Calculated properties

crystal; space group; case; functional; remark; top zone-centre optical mode [1/cm]; lab value
cubic Cs2GeF6; Fm-3m, No. 225; -; r²SCAN; without LO-TO splitting; 599; highest zone-centre phonon = 614 cm⁻¹ (powder, Raman)
LiRh2As; Fm-3m; -; r²SCAN; without LO-TO splitting; 430; -
rhombohedral SrMgSe2; R-3m, No. 166; +0.75% (0001) biaxial strain; PBEsol+D3; without LO-TO splitting; 259; -
YB5C; P4mm; -; MACE-MPA-0 (machine-learned potential); without LO-TO splitting; 1332; -